DFT results

crystal; symmetry; case; functional; mean atomic volume [Å^3/atom]; expt.
Pt4S3Se7Sn; P3m1; -; vdW-DF-cx; 20.3; -
L12 Pt3Ag; Pm-3m; -1.6% uniaxial strain along [001]; r²SCAN; 15.6; unstrained Pt3Ag (Pm-3m): volume = 14.83 Å³/atom (diffraction)